Formula & Space group & System & Theory & Volume [A^3/atom] & lab value \\
\hline
WMoN2 & Pnnm & -0.8% biaxial strain in the (001) plane & PET-OMat-S (machine-learned potential) & 10 & - \\
Zr3CrN4 & #12 & pressurized to 10 GPa & SevenNet-l3i5 (machine-learned potential) & 11 & - \\
TiW2NbC4 & #25 & - & SevenNet-l3i5 (machine-learned potential) & 11 & - \\
palladium monogermanide (PdGe) & #194 & hexagonal wurtzite as starting point & PBE & 21 & PdGe (Pnma): volume = 15.75 Å³/atom (diffraction) \\